First-principles data

TaMnFe4 [P-6m2] by MACE-MPA-0 (machine-learned potential) => mean atomic volume 12.5 A^3/atom
Ni6GeSi [P4/mmm], ε_biax = +2% in the (001) plane by LDA (remark: doubtful: the average over energy may be far from the value at the Fermi level itself, and can even change the other way) => density of electronic states g(E) within roughly 0.2 eV on either side of the Fermi level 0.464 states/eV per atom
NaYbS2 [R-3m], -2% uniaxial strain along [0001] by SevenNet-0+D3(BJ) (machine-learned potential) (remark: doubtful: it relaxed to a cell whose proportions differ from the given one's by over 8%) => energy relative to the unstrained structure 0.148 meV/atom, σ (uniaxial, tension positive) -0.093 GPa
CrWB2 [Amm2], ε_biax = +2.4% in the (100) plane by PBEsol => density of electronic states g(E) within roughly 0.2 eV on either side of the Fermi level 0.656 states/eV per atom, average band velocity magnitude at EF 3.813 10⁵ m/s, mean biaxial stress (tension positive) 14.25 GPa
CoAl [R-3m], +1.5% strain applied along the [11-20] axis by LDA => net magnetization 0.25 Bohr magnetons per atom
Sr2NbTiO6 [P4/mmm], ε_biax = -1.5% in the (001) plane by PBE => calculated energy band gap 0.00 eV
Ca5Ga2As6 [Pbam] by PET-OMAD-S (machine-learned potential) => mean atomic volume 23.2 A^3/atom [experiment: volume = 23.90 Å³/atom (diffraction)]
BaTiF6 [P2/m] by PET-MAD-S 1.6 (machine-learned potential) => E_f -3.49 eV/atom
InGaAlSb3 [Imm2], -0.5% strain applied along the [001] axis by PET-MAD-S 1.6 (machine-learned potential) => mean atomic volume 31.0 A^3/atom
Ge3Si [P63mc], +3% shear strain between [0001] and [1-100] by PBE0 => calculated energy band gap 1.38 eV
La4Si3O12 [R-3] by PBE => mean atomic volume 11.1 A^3/atom
HfTiO4 [Pc] by PBEsol => direction-averaged hole mass mh (harmonic mean) 1.237 m₀
hexagonal diamond Si [P63/mmc], -1% uniaxial strain along [1-100] by PBEsol => energy relative to the unstrained structure 1.070 meV/atom, σ (uniaxial, tension positive) -1.675 GPa
CSi5N8 [F-43m] by WC => calculated energy band gap 1.94 eV
AsSbSeTe2 [R3m] by LDA (remark: without LO-TO splitting) => top zone-centre optical mode 202 cm⁻¹
Sc2TaNbO8 [C2] by B3LYP => calculated minimum direct band gap 5.479 eV
Hf4GeAlC2 [P-6m2] by PBE => E_f -0.80 eV/atom
InBi2Ga3N6 [P31m] by PET-OMat-S (machine-learned potential) => C11 186.9 GPa, C12 66.82 GPa, C13 69.31 GPa, C33 179.9 GPa, C44 -9.19 GPa
Ga4AlP5 [Imm2], -3.6% biaxial strain in the (001) plane, other dimensions held by PBE => mean nearest-neighbor separation 2.326 Å, d_min(Al–first shell) 2.325 Å, d_max from Al to its first coordination shell 2.326 Å
IrNi2 [I4/mcm] by PBE => net magnetization 0.32 Bohr magnetons per atom
TaNbO4 [Pmmm], +2.4% strain applied along the [010] axis by SevenNet-0 (machine-learned potential) => energy relative to the unstrained structure 8.301 meV/atom, σ (uniaxial, tension positive) 9.302 GPa
HgZnSeTe [R3m], -3% strain applied along the [0001] axis by MACE-MPA-0 (machine-learned potential) => lowest optical-branch frequency at the BZ center (negative for an imaginary mode) 26.40 cm⁻¹
TaPt2Te6 [C2/m] by LDA (remark: doubtful: it includes the strain energy of another functional's geometry) => E_f -0.28 eV/atom
BiSbTe3 [C2/m] by PBEsol (remark: doubtful: it includes the strain energy of another functional's geometry) => E_f -0.11 eV/atom